First-principles data

tetragonal strontium iron niobate (Sr₂FeNbO₆) (P4/mmm, #123), (110)-plane biaxial strain: +4.5%; DFT-r2SCAN; V/N 13.4 Å^3/atom
cubic elemental selenium (Se) (Pm-3m, #221), at 1 GPa; DFT-r2SCAN; ρ 5.972 g/cm^3; mean distance to the closest neighbouring atom 2.800 angstrom; shortest interatomic distance involving Se 2.800 angstrom; vs measured: Se (metallic, P3121) at ambient pressure: density 4.79 g/cm³ (298 K)
TaP (P-6m2), -2.25% biaxial strain in the (11-20) plane; r2SCAN+rVV10; theoretical bandgap energy 0.00 eV; vs measured: unstrained TaP (I41md): band gap 0 eV (metallic, no gap)
monoclinic Na₃AlP₂ (sodium aluminum phosphide) (C2/c, #15), (001)-plane biaxial strain: -4.5%; GLLB-SC; direction-averaged hole mass m_h (harmonic mean) 1.542 m_0
TiTaCo2Si2 (Pmn21); DFT-PBEsol; longest Ti bond length in the first coordination shell 2.874 angstrom
monoclinic HfSi₂N₄ (Cc, #9), at 6 GPa; HSE06@PBE; theoretical lowest direct bandgap 3.381 eV
cubic BaSnO3 (Pm-3m); rigid-ion Morse (force field); G_VRH 92.21 GPa; Hill-averaged Young's modulus 230.6 GPa; second-order elastic constant C11 267.1 GPa; second-order elastic constant C12 97.48 GPa; second-order elastic constant C44 97.47 GPa; VRH Poisson's ratio 0.251; vs measured: shear modulus 99.9 GPa (ceramic, 298 K, 95% dense), Young's modulus 244 GPa (cubic, ceramic, 298 K, about 95% dense), Poisson's ratio 0.22 (ceramic, 298 K, 95% dense, derived from measured E and G)
tetragonal In₅PAs₄ (I-4m2, #119); MACE-MPA-0 (machine-learned potential); G_VRH 22.08 GPa; Hill-averaged Young's modulus 58.53 GPa; second-order elastic constant C11 91.86 GPa; second-order elastic constant C12 28.37 GPa; second-order elastic constant C13 47.29 GPa; second-order elastic constant C33 72.57 GPa
rhombohedral AsAlNP (R3m, #160); DFT (LDA); heat of formation -0.09 eV per atom
Ga2NbSbO8 (Cm); MACE-MPA-0 (machine-learned potential); heat of formation -2.04 eV per atom
orthorhombic Sn₂SbS₂Br₃ (Cmc2₁, #36); rev-vdW-DF2; heat of formation -0.71 eV per atom
tetragonal intermetallic Ir₅Sn₇ (I4mm, #107), uniaxially strained by -1.5% along [001]; MACE-MPA-0 (machine-learned potential); strain energy per atom 2.128 meV/atom; longitudinal stress in uniaxial tension (+) or compression (−) -2.220 GPa
hexagonal WSiC₂ (P6₃mc, #186), (10-10)-plane biaxial strain: -1.2%; PET-MAD-S 1.6 (machine-learned potential); strain energy per atom 4.935 meV/atom; ⟨σ_∥⟩ (tension positive) -5.879 GPa
WMoS₂Se₂, 2D sheet; DFT-PBE (remark: without LO-TO splitting); highest-frequency Γ mode without LO–TO splitting 398 cm⁻¹
cubic intermetallic LaLi₂In (Fm-3m, #225), at 2 GPa; AM05; near-Fermi-level density of states (DOS, window half-width ≈ 0.2 eV) 0.265 states/eV per atom; average band velocity magnitude at E_F 3.728 10⁵ m/s
chalcopyrite magnesium silicon nitride (I-42d, #122), uniaxially strained by +0.5% along [001]; DFT-PBEsol; direction-averaged hole mass m_h (harmonic mean) 1.434 m_0; strain energy per atom 0.062 meV/atom; longitudinal stress in uniaxial tension (+) or compression (−) 0.384 GPa
BaSc2ZrO6 (R32); DFT-PBE; conduction-band effective mass 0.68 m_0
rhombohedral GeGa₂Se₄ (R-3m, #166); r2SCAN+rVV10 (remark: doubtful: it includes the strain energy of another functional's geometry); heat of formation -0.42 eV per atom
trigonal Sn₃Si (tin silicide) (P3m1, #156), (0001)-plane biaxial strain: -2%; PBE+D3(BJ); strain energy per atom 8.538 meV/atom; ⟨σ_∥⟩ (tension positive) -2.148 GPa
α-PbO2-type stannic oxide, uniaxial strain ∥ [100]: -2.25%, transverse dimensions constant; DFT-r2SCAN; mean distance to the closest neighbouring atom 2.020 angstrom; min. Sn–1NN distance 2.020 angstrom; longest Sn bond length in the first coordination shell 2.091 angstrom
monoclinic TaMo₃N₄ (tantalum molybdenum nitride) (P2/m, #10), uniaxially strained by +0.75% along [001]; revTPSS; theoretical bandgap energy 0.00 eV
monoclinic InGa₅As₃Sb₃ (Cm, #8); PBE+D3; heat of formation -0.21 eV per atom
ZrGeSi2O8 (P2/m), -1% biaxial strain in the (100) plane; DFT-PBE; V/N 9.6 Å^3/atom
Sr2ZrSnO6 (I4/m); rigid-ion Morse (force field); lowest q = 0 optical phonon frequency ν_opt (minus sign if imaginary) -45.42 cm⁻¹